Simulation summary

According to rSCAN, orthorhombic SrS₃ (#41) (remark: doubtful: it includes the strain energy of another functional's geometry) has an E_f of -1.21 eV atom⁻¹.
At the DFT-PBEsol level, tetragonal HfFr₄Te₄ (110) (#121) (5.5 Å thin film) shows a conduction band minimum below the vacuum level of 1.99 eV.
According to r2SCAN+SOC, a neutral vacant Mo site (site 1 of 3) in trigonal Mo₂TaN₃ (#162) (36 atoms per supercell, pure elements as reference) has a formation energy of 0.48 eV.
According to HSEsol, the (100) surface of Ca5LaN4 (C2/m) (22.7 Å film) has a work function of 3.11 eV.
According to DFT-PBEsol, hexagonal CoTiSi (#189) (remark: doubtful: the average over energy may be far from the value at the Fermi level itself, and can even change the other way) has a D(E) averaged from about 0.4 eV below to about 0.4 eV above E_F of 0.714 states/eV per atom.
According to r2SCAN+rVV10, hexagonal PdCo (#187) has a D(E) averaged from about 0.2 eV below to about 0.2 eV above E_F of 0.853 states/eV per atom, a near-E_F spin polarization of -68.80 % and a largest atomic spin magnetic moment of 2.227 μ_B. Experimentally, Co0.5Pd0.5 (alloy, Fm-3m) has an ordered moment of 1.97 μB (for Co, magnetic diffuse neutron scattering).
At the DFT-PBEsol level, V5MnFe4 (P4/mmm) shows a frequency of the lowest Γ-point optical mode (negative values denote imaginary frequencies) of 73.29 cm-1.
According to DFT-HSE06, monoclinic Ti₂CoS₄ (001) (#12) (5.1 Å thin film) has a D(E) averaged from about 0.2 eV below to about 0.2 eV above E_F of 0.305 states/eV per atom.
According to HISS, ScRhPt2 (C2/m) has a V/N of 15.1 Å³ per atom.
According to GW (G0W0@r2SCAN), Ge substituting for S (site 1 of 3) in AgCd2GaS4 (Pmn21) (1 in 16) has a theoretical ε(lowest unoccupied) − ε(highest occupied) of 1.013 eV.
According to DFT-PBEsol, a Pb-for-Ag substitution in α-GaAgO₂ (1/7 substitution) (remark: doubtful) has a total magnetization of the cell of 0.435 μ_B and a largest atomic spin magnetic moment of 0.036 μ_B.
At the DFT-PBEsol level, orthorhombic ordered CdS₀.₄Se₀.₆ (100) (#44) (6.3 Å thin film) shows a conduction band minimum below the vacuum level of 4.15 eV.